Computed values

BN [F-43m] | PBE | bulk elastic modulus 372 GPa [experiment: bulk modulus 400 GPa (zinc blende, Brillouin scattering)]
gahnite (Al₂ZnO₄) | LAK | bulk elastic modulus 210 GPa [experiment: bulk modulus 202 GPa (normal spinel, powder)]
SnZr₂C MAX phase | MS2 | bulk elastic modulus 136 GPa
PbFeO(BO3) [Pnma] | r2SCAN0 | bulk elastic modulus 80 GPa
cubic ZrBaO₃ | SCAN | bulk elastic modulus 161 GPa
wurtzite CdSe [P63mc] | r2SCAN+rVV10 | bulk elastic modulus 54 GPa [experiment: bulk modulus 55 GPa]
galaxite (Al₂MnO₄) | B3LYP | bulk elastic modulus 193 GPa [experiment: bulk modulus 200 GPa (single crystal, Brillouin scattering)]
rock-salt MgS [Fm-3m] | PBEsol | bulk elastic modulus 78 GPa [experiment: bulk modulus 78.9 GPa (powder, high-pressure equation of state)]
trippkeite (CuAs₂O₄) | rVV10, Reuss's bound, as under hydrostatic pressure | bulk elastic modulus 33 GPa
rock-salt LaS [Fm-3m] | LAK | bulk elastic modulus 78 GPa [experiment: bulk modulus 83 GPa (fcc)]
rock-salt BaSe | LAK | bulk elastic modulus 39 GPa [experiment: bulk modulus 41.5 GPa]
2H-MoSe₂ | MS2 | bulk elastic modulus 30 GPa [experiment: bulk modulus 45.7 GPa]